{"compound": "Ta₂O₅ (tantalum(V) oxide)", "space_group": "C2/m", "system": "uniaxially strained by +1.2% along [100]", "method": "PBEsol", "cell volume per atom [Å^3/atom]": 18.1, "expt.": "unstrained Ta2O5 (Pmmm): volume = 12.73 Å³/atom (diffraction)"}